Calculated properties

Calculations on MgSn5O6 (Cm) with DFT-LDA (remark: doubtful: it includes the strain energy of another functional's geometry) yield a formation energy per atom of -1.77 eV/atom.
Calculations on As at the C position (site 3 of 3) in ordered Sn0.2Si0.8C (#119) (on 1 of 25 sublattice sites) with GGA-PBE (remark: doubtful: it includes the strain energy of another functional's geometry) yield a substitutional energy of 2.54 eV.
Calculations on the (001) surface of Ti (Fm-3m) (14.2 Å film) with r2SCAN meta-GGA yield a surface energy of 1.77 J m-2. As measured, Ti (phase not stated) has a mean surface energy of 1.7 J/m² (high temperature, printed temperature unit doubtful).
Calculations on Zr3C2(0001) surface (#167) (10.7-Å-thick slab) with GGA-PBEsol yield an electron work function of 4.36 eV.
With rev-vdW-DF2, we obtain for beta-ruthenium tetraphosphide(010) surface (13.2-Å-thick slab) (remark: doubtful: it includes the strain energy of another functional's geometry) a surface energy of 1.87 J m-2.
With SevenNet-l3i5 (machine-learned potential), we obtain for GaAlNAs (#156) a V/N of 17.1 Å³/atom.
Calculations on Si2GeSn (P3m1) with rSCAN (remark: doubtful: it includes the strain energy of another functional's geometry) yield a formation energy per atom of 0.13 eV/atom.
With r2SCAN meta-GGA, we obtain for a neutral Cd antisite on the Cu site in Cu2CdTiS4 (#121) (32-site supercell) (remark: doubtful: the moment doesn't fit the electron count, so bands are partly filled on this k-mesh) a total spin magnetic moment of the cell of 0.780 Bohr magnetons and a maximum local spin moment of 0.171 Bohr magnetons.
With GGA-PBEsol, we obtain for a 2D form of antimony mononitride an ionisation energy of 4.92 eV.
Calculations on a neutral As vacancy defect in indium(III) arsenide (32-site supercell) with GGA-PBEsol (remark: doubtful) yield a total spin magnetic moment of the cell of 0.263 Bohr magnetons and a maximum local spin moment of 0.010 Bohr magnetons.
With PBE+D3(BJ), we obtain for the neutral Cl self-interstitial in Mg3FCl5 (#156) (36-site supercell) a total spin magnetic moment of the cell of 1 Bohr magnetons and a maximum local spin moment of 0.411 Bohr magnetons.
With GGA-PBEsol, we obtain for InGaAlSb3 (#8) a V/N of 30.7 Å³/atom.
Calculations on the (110) surface of Cs2PtH3F3 (Fmm2) (6.2 Å film) with GGA-PBEsol yield an E_vac − E_CBM of 2.74 eV.
With GGA-PBEsol, we obtain for Al substituting for Si in ZnSiN2 (R3m) (1 in 7) (remark: doubtful) a total spin magnetic moment of the cell of 0.083 Bohr magnetons and a maximum local spin moment of 0.012 Bohr magnetons.
With Stillinger-Weber (force field), we obtain for Hg2ZnTe3 (Cc) a V/N of 31.8 Å³/atom.
Calculations on rutile titania(100) surface (#136) (9.2-Å-thick slab) with rSCAN yield an ionisation energy of 8.15 eV. In the lab, TiO2 (P42/mnm) shows an ionisation energy of 8 eV ((110) face).
Calculations on pyrite-type platinum diphosphide (#205) with HSE06@PBE yield a calculated band gap of 1.66 eV.
With PET-OMAD-S (machine-learned potential), we obtain for monoclinic zinc tungsten oxide(001) surface (7.5-Å-thick slab) a surface energy of 1.16 J m-2.
With GGA-PBE, we obtain for the (010) surface of TaNbP2 (Imm2) (6.7 Å film) an average nearest-neighbor distance of 2.461 Å, a slab thickness d between the centres of the outermost atoms of 5.287 Å and a shortest interatomic contact of 2.399 Å.
With HSE06 hybrid DFT, we obtain for cobalt sulfoantimonide (#198) a calculated band gap of 1.32 eV. In the lab, CoSbS (Pbca) shows a band gap of 0.69 eV (undoped, from high-temperature resistivity, Arrhenius fit of resistivity).
Calculations on PbFCl-type praseodymium oxide chloride with HSE06 hybrid DFT yield a total magnetic moment per atom of 0.67 μ_B/atom.
With GGA-PBEsol, we obtain for Nb at the Zr position (next to 12 Al, 1 Ca and 3 Zr) in ordered Sr0.5Ca0.5ZrAl4 (#160) (on 1 of 8 sublattice sites) an a-axis lattice constant of 5.423 Å, a c-axis length of 27.14 Å, a mean dopant-site bond length (CN = 16) of 3.153 Å and a lattice volume change on a per-atom basis of -0.676 %.
Calculations on Bi at the Sn position (site 3 of 4) in ordered SnS0.75Se1.25 (#8) (Bi doping level: 12.5%) with PBE+D3(BJ) yield an a-axis lattice constant of 24.54 Å, a lattice constant b of 3.802 Å, a c-axis length of 6.581 Å, a mean dopant-site bond length (CN = 6) of 2.827 Å and a lattice volume change on a per-atom basis of 1.002 %.
With r2SCAN+SOC, we obtain for WGeSi(100) surface (#107) (9.8-Å-thick slab) a density of states within about 0.2 eV of the Fermi energy of 0.527 states/eV per atom.
With WC, we obtain for ordered PtGe0.5Si0.5 (#51) a density of states within about 0.2 eV of the Fermi energy of 0.183 states/eV per atom.
Calculations on ordered MoS0.5Se1.5 (#31) with DFT-LDA (remark: doubtful: it includes the strain energy of another functional's geometry) yield a formation energy per atom of -0.81 eV/atom.
Calculations on the (110) surface of W (Im-3m) (13.4 Å film) with spline MEAM (force field) yield a surface energy of 2.92 J m-2. In the lab, W (Im-3m) shows a mean surface energy of 2.8 J/m² (crystal-vapor).
Calculations on ordered Mg0.2Zn0.8S(11-20) surface (#160) (7.8-Å-thick slab) with GGA-PBE yield an average nearest-neighbor distance of 2.306 Å, a slab thickness d between the centres of the outermost atoms of 6.368 Å and a shortest interatomic contact of 2.261 Å.
With PBE+U, we obtain for orthorhombic chromium diiodide a total magnetic moment per atom of 1.33 μ_B/atom.
With r2SCAN meta-GGA, we obtain for a 2D form of Bi4Sb2Te3S6 a direction-averaged hole mass mh (harmonic mean) of 0.950 m₀.
Calculations on a substitutional Al impurity in carbon (#206) (on 1 of 32 sublattice sites) with SCAN yield a total spin magnetic moment of the cell of 1 Bohr magnetons and a maximum local spin moment of 0.224 Bohr magnetons.
With r2SCAN meta-GGA, we obtain for I at the Se position in NaCrSe2 (#166) (on 1 of 14 sublattice sites) a total spin magnetic moment of the cell of 22 Bohr magnetons and a maximum local spin moment of 3.156 Bohr magnetons.